DFT results

SiO₂ (silica) in R32 by LDA -> elastic stiffness constant C33 226.1 GPa, elastic stiffness constant C44 39.52 GPa, isotropic Poisson ratio (VRH) 0.334, polycrystalline longitudinal sound velocity 6.435 km s⁻¹, speed of sound (shear waves, polycrystal) 3.215 km s⁻¹, Debye temperature Θ_D from the average sound velocity 430.4 K; vs lab value: SiO2 (amorphous): Poisson's ratio 0.17 (glass), Debye temperature 495 K (from elastic constants); SiO2 (amorphous, fused quartz): longitudinal speed of sound 5968 m/s; SiO2 (α-quartz, P3121): transverse speed of sound 3.94 km/s
SrTiO₃ (strontium titanate) in P4mm by HSE06+D3(BJ) -> calculated E_g^dir 3.805 eV; vs lab value: SrTiO3 (Pm-3m): smallest direct gap 3.85 eV (spectroscopic ellipsometry at room temperature)
K2CuBiBr6 in Fm-3m by PET-MAD-S 1.6 (machine-learned potential) (remark: without LO-TO splitting) -> highest-frequency Γ mode without LO–TO splitting 190 cm-1
thallium rubidium hydride TlRbH₂ in P4/mmm by vdW-DF-C09 -> m_e* 0.20 m₀
KBSi2O6 in P212121, -3% uniaxial strain along [001] by r²SCAN -> length of lattice vector a 4.735 Å, b lattice parameter 10.01 Å, c 10.13 Å, density ρ 2.795 g/cc, average nearest-neighbor distance 1.643 Å, minimum distance from K to its nearest neighbors 2.653 Å; vs lab value: KBSi2O6 (P212121): a = 4.704, b = 9.963, c = 10.435 Å (diffraction, on the paper's own axes)
calcium manganese oxide Ca₃Mn₂O₇ in Cmcm, [001] axis strained uniaxially by -2.4% by GGA-PBE -> length of lattice vector a 19.25 Å, b lattice parameter 5.429 Å, c 5.163 Å, density ρ 4.211 g/cc, average nearest-neighbor distance 2.004 Å, minimum distance from Ca to its nearest neighbors 2.305 Å; vs lab value: Ca3Mn2O7 (Cmcm): a = 19.37, b = 5.27, c = 5.27 Å (diffraction, on the paper's own axes)
HfGe₂SiO₈ in Pmmm by GGA-PBEsol -> heat of formation -2.35 eV per atom
PbCdSSe in P3m1, +0.5% uniaxial strain along [11-20] by GGA-PBEsol (remark: doubtful) -> m_e* 0.27 m₀
intermetallic CaMg₂Bi₂ in P-3m1, [0001] axis strained uniaxially by +1.5% by LDA -> wavenumber of the lowest-lying optical phonon at the Brillouin zone centre (negative if imaginary) 60.55 cm-1
ScGe₂SbTe₅ in P3m1, +3% (0001) biaxial strain, out-of-plane dimension fixed by HSE -> calculated E_g^dir 0.751 eV
tantalum vanadium sulfide TaVS₅ in I4mm by PET-MAD-S 1.6 (machine-learned potential) (remark: without LO-TO splitting) -> highest-frequency Γ mode without LO–TO splitting 467 cm-1
Ta₃SbO₁₀ in Pmm2, [001] axis strained uniaxially by +1.2% by GGA-PBEsol -> hole eff. mass (directional harmonic avg.) 2.179 m₀, E_strain 1.615 meV/atom, uniaxial stress (+ tensile, − compressive) 3.285 GPa
Ga2ScAlO6 in R3, R3 order with 100% unlike pairs by SevenNet-0 (machine-learned potential) -> energy per atom referenced to the R3-ordered phase with 75% unlike pairs 0.279 meV/atom
ordered Hf₀.₅Zr₀.₅O₂ in I4₁/a, shear strain of +3% between the [110] and [001] directions by GGA-PBE -> average nearest-neighbor distance 2.064 Å, minimum distance from Hf to its nearest neighbors 2.083 Å, longest Hf–X distance (X = first-shell neighbor) 2.097 Å
tetragonal BaNi₂As₂ by GGA-PBEsol -> V/N 19.4 Å^3/atom
scandium indium gallium oxide Sc₂InGaO₆ in P-3m1, uniaxial [0001] strain of +1.5%, laterally clamped by GGA-PBE -> E_strain 1.913 meV/atom, uniaxial stress (+ tensile, − compressive) 3.562 GPa